Crystal & Symmetry & Case & Method & Result & measured \\
\hline
YBr2Cl & P1 & on the lattice of ScBr2Cl & rVV10 & theoretical smallest direct gap 3.501 eV & - \\
Al$_2$TeSe$_4$ & I4/m & +1% (001) biaxial strain & HSE06 & theoretical smallest direct gap 2.635 eV & - \\
tetragonal LaVO$_4$ & - & - & optB88-vdW & theoretical smallest direct gap 3.090 eV & - \\
Cs2TiSe3 & Cmcm & on the lattice of Cs2ZrSe3 & HSE06 & theoretical smallest direct gap 2.169 eV & - \\
Ge$_2$ZrTiO$_8$ & Imm2 & in the unit cell of Hf$_2$ZrTiO$_8$ & PBEsol & theoretical smallest direct gap 1.034 eV & - \\
chalcopyrite CdGeP$_2$ & - & -1% (110) biaxial strain & HSE06 & theoretical smallest direct gap 1.751 eV; E(ε) − E(0) 2.070 meV atom⁻¹; mean in-plane stress (negative in compression) -1.484 GPa & unstrained CdGeP2 (I-42d): band gap 1.8 eV \\
magnesium cadmium zinc oxide (Mg$_3$CdZn$_2$O$_6$) & P3m1 & - & TPSSh & theoretical smallest direct gap 1.415 eV & - \\
KAcPH & P4/nmm & - & DD-r2SCANH & theoretical smallest direct gap 1.721 eV & - \\
BaS3 & P-421m & on the lattice of BaSe3 & HISS & theoretical smallest direct gap 2.846 eV & BaS3 (P-421m): optical gap 2.6 eV (give or take 0.1, at room temperature, from a Tauc plot of transmittance, on a polycrystalline film) \\
CdSnZn2Te4 & I-4 & - & evGW@r2SCAN & theoretical smallest direct gap 2.049 eV & - \\
RbHS & Cmc2$_1$ & at 3 gigapascals & HSE06 & theoretical smallest direct gap 5.018 eV & - \\
Al$_2$AsSb & P3m1 & under biaxial strain of +1% in the (0001) plane, other dimensions fixed & HSE06 & theoretical smallest direct gap 0.883 eV & - \\
InB4N3P2 & Imm2 & - & HSE06 & theoretical smallest direct gap 1.856 eV & - \\
MgZn$_3$Se$_2$Te$_2$ & P3m1 & - & PBEsol & theoretical smallest direct gap 0.405 eV & - \\
hexagonal GaN & - & +4.5% [0001]/[1-100] shear strain & PBEsol+D3 & theoretical smallest direct gap 1.857 eV & unstrained GaN (wurtzite, P63mc): band gap 3.4 eV (optical) \\
cesium palladium selenide (Cs$_2$Pd$_3$Se$_4$) & Fmmm & in the unit cell of Cs$_2$Ni$_3$Se$_4$ & r2SCAN & theoretical smallest direct gap 1.188 eV & - \\